When CaSnS2 (R-3m) is calculated with DFT (PBEsol), the cell volume per atom is 23.5 A^3/atom.

We ran r²SCAN+D3(BJ) on WTi2S2Se4 (P3m1) (-3% biaxial strain in the (0001) plane) and found that its cell volume per atom is 20.1 A^3/atom.

We ran DFT (PBEsol) on In3AlAs2Sb2 (P-4m2) and found that its cell volume per atom is 29.6 A^3/atom.

We ran r2SCAN meta-GGA on Pt7Co (I4/mmm) (remark: not the ground state) and found that its cell volume per atom is 14.9 A^3/atom.

We ran PET-OMat-S (machine-learned potential) on TaTiW2 (Fm-3m) and found that its cell volume per atom is 16.6 A^3/atom.

When alpha-NbO2 (I41/a) (at 6 GPa) is calculated with CAM-B3LYP, the cell volume per atom is 11.5 A^3/atom. In experiments on NbO2 (I41/a) at ambient pressure, the volume is 11.72 Å³/atom (diffraction).

When AuAlS2 (P42/m) is calculated with DFT (PBEsol) (remark: doubtful: it relaxed to a cell whose proportions differ from the given one's by over 8%), the cell volume per atom is 25.0 A^3/atom.

When CuGe4Se5 (Immm) is calculated with r2SCAN meta-GGA, the cell volume per atom is 20.7 A^3/atom.

We ran r2SCAN meta-GGA on CaHfSe3 (Amm2) and found that its cell volume per atom is 28.5 A^3/atom.

When SnBiSe3 (R-3) (-0.8% biaxial strain in the (0001) plane) is calculated with rev-vdW-DF2, the cell volume per atom is 29.1 A^3/atom.

When BaNiPb3 (I4mm) is calculated with HSE06 hybrid DFT, the cell volume per atom is 28.0 A^3/atom.

When TaWNb2Si4P4 (I4mm) is calculated with PET-OMat-S (machine-learned potential), the cell volume per atom is 15.0 A^3/atom.